[r2SCAN] tetragonal Na2ZnGeO4 (space group I-42m, no. 121): volume = 13.0 Å³/atom [measured: Na2ZnGeO4 (Pc): volume = 13.26 Å³/atom (diffraction)]
[PBE] Ti4Re (space group I4/m): volume = 16.6 Å³/atom